Calculated properties

* Nb2MnAu9 in P4/mmm: OFR2 highest spin moment of any atom 4.239 Bohr magnetons
* C4H5ClN2O4 in P21/c, under 1.5 GPa pressure: HSE06+D3 average volume per atom 9 Å^3/atom; vs experiment: C4H5ClN2O4 (P21/c) at ambient pressure: volume 10.63 Å³/atom (294 K, diffraction)
* Heusler Ni2CuSn, +0.75% [001] uniaxial strain: PBEsol average volume per atom 13 Å^3/atom; vs experiment: unstrained Ni2CuSn (Fm-3m): volume 13.05 Å³/atom (diffraction)
* ordered Mg0.5Zn1.5MnSSe2 in Cm: r2SCAN electron effective mass 0.16 m₀
* Pd5Cu4Ge2Sb in P3m1: PET-OMat-S (machine-learned potential) ΔE_f -0.2 eV per atom
* Rb2CaSe2O8 in R-3m, ε_biax = -2.25% in the (0001) plane, all other strains zero: r2SCAN (remark: doubtful) reciprocal of the direction-averaged inverse hole effective mass 3.371 m₀
* rock-salt ScSb in Fm-3m: r2SCAN density of states N(E) averaged over approximately E_F ± 0.2 eV 0.145 states/eV per atom
* W3Mo4 in Fmm2, at 4 GPa: MACE-MPA-0 (machine-learned potential) average volume per atom 16 Å^3/atom
* Ti5TeS3 in Cm: r2SCAN average Ti-site bond length (first coordination sphere) 2.656 Å
* La3RhS2 in I4/mmm: r2SCAN ΔE_f -1.9 eV per atom
* RbPbCl3 in R-3c, fixed RbPbBr3 cell: HSE06 calculated minimum direct energy gap 3.543 eV, reciprocal of the direction-averaged inverse hole effective mass 0.354 m₀
* Zr2TiPtS8 in P2/m, +2.4% [010] uniaxial strain: r²SCAN+D3(BJ) strain energy 5.226 meV atom⁻¹, uniaxial stress σ (positive in tension) 3.401 GPa